crystal; space group; case; theory; remark; result; observed
1T-S₂Zr; -; -; r2SCAN+rVV10; -; cell volume per atom 23 A^3/atom; -
cesium zirconium titanium nitride (CsZr₃TiN₅); R3m; -; r2SCAN+rVV10; -; "ρ_calc 6.46 g cm⁻³; ΔE vs. competing phases 66 meV per atom; cohesive energy 6.41 eV per atom; electronic density of states at the Fermi level N(E_F) 0.18 per eV per atom"; -
zinc beryllium telluride (Zn₃Be₂Te₅); C2; -; HSE06; -; theoretical E_g 2.8 eV; Zn3Be2Te5 (alloy, F-43m): smallest direct gap = 2.97 eV (film, doped, 295 K, optical absorption edge)
Sr-Ir-Au compound Sr₂IrAu; Fm-3m; -; PBE; -; formation energy -0.3 eV per atom; -
Ge_(1−x)Si_x (x = 10%) doped with 10^20.1 cm⁻³ Ga and grown at 800 °C; -; -; VASP (PBEsol); an upper limit; log10 of the compensating charge concentration in cm⁻³ 12; -
fourfold vacancy beside Al in HfO2 at Δμ(O) = −3 eV; -; -; VASP (PBEsol, Makov-Payne); -; "relaxation energy for the first trapped electron 1.21 eV; first-electron optical trap depth 2.31 eV"; -
−1 charge state of NV in diamond at a lattice strain of (−0.25, −0.25, 0)%; -; -; ΔSCF r2SCAN with Berry-phase dipoles; -; Stark dipole Δμ_z 2.24 D; -
MgIrSn; F-43m; -; r2SCAN; -; total magnetic moment per atom 0.0 Bohr magnetons per atom; -
half-Heusler GeInLi; -; -; r2SCAN+rVV10; -; "ρ_calc 5.18 g cm⁻³; ΔE vs. competing phases -86 meV per atom; cohesive energy 3.09 eV per atom"; -
IInO₆Zn; P-31c; -; r2SCAN+rVV10; -; cell volume per atom 11 A^3/atom; -
kyawthuite (BiO₄Sb); C2/c; -; r2SCAN; -; "ρ_calc 8.31 g cm⁻³; ΔE vs. competing phases -73 meV per atom; cohesive energy 4.21 eV per atom"; -
lanthanum platinum boride (LaPt₃B); P4mm; (112) surface; r2SCAN+rVV10; -; γ_surf 1.7 J/m2; -
Na6SrSnO6; R3; -; r2SCAN+rVV10; -; formation energy -1.8 eV per atom; -
Ba-Au compound BaAu; Fm-3m; -; PBE; -; "ρ_calc 7.39 g cm⁻³; ΔE vs. competing phases 28 meV per atom; cohesive energy 3.18 eV per atom; electronic density of states at the Fermi level N(E_F) 0.66 per eV per atom"; -
strontium nickel niobium oxide (Sr₂NiNbO₆); R-3; -; r2SCAN; the magnetic order is undecided; "site magnetic moment (max.) 1.00 μB; volume magnetization μ_0M 0.00 T; magnitude of the spin polarization at the Fermi level 0.0 %; E(lowest non-FM order) − E(FM) -2 meV per magnetic atom"; -
BiITe; P3m1; -; HSE06; -; theoretical smallest valence-to-conduction band separation at the same k-point 1.73 eV; BiITe (P-3m1): band gap = 0.38 eV
Si(001) surface with 1 added Cl and 2 added Ge (configuration 399624); -; -; our DFT code (PBEsol); -; relative energy (starting structure = 0) -1.13 eV; -
thallium tin oxide (Tl₂SnO₃); Cmcm; -; r2SCAN; -; theoretical E_g 1.5 eV; -
NPThZn; P3m1; -; HSE06+D3; -; formation energy -1.2 eV per atom; -
full-Heusler Ni₂SnZr; -; -; r2SCAN; -; theoretical E_g 0.0 eV; band gap = 0 eV (Heusler, a metal, no gap)
HfN₂S₂Tb₂; Cmce; gap: HSE06, wavelength: 589, thickness: 500; r2SCAN with independent particles and HSE06's gap, at long wavelengths; -; "static refractive index in the independent-particle approximation 2.64; zero-frequency birefringence at the independent-particle level 0.081"; -
cerium nitride (CeN); Fm-3m; (100) surface; r2SCAN+rVV10; -; γ_surf 1.1 J/m2; -
LuAgTe2; P3m1; -; r2SCAN; -; formation energy -1.0 eV per atom; -
Ir-Ga compound IrGa₃; P6₃/mmc; -; r2SCAN; -; formation energy -0.3 eV per atom; IrGa3 (P42/mnm): formation enthalpy = -165 kJ/mol, or -0.427 eV/atom (298 K, direct synthesis calorimetry)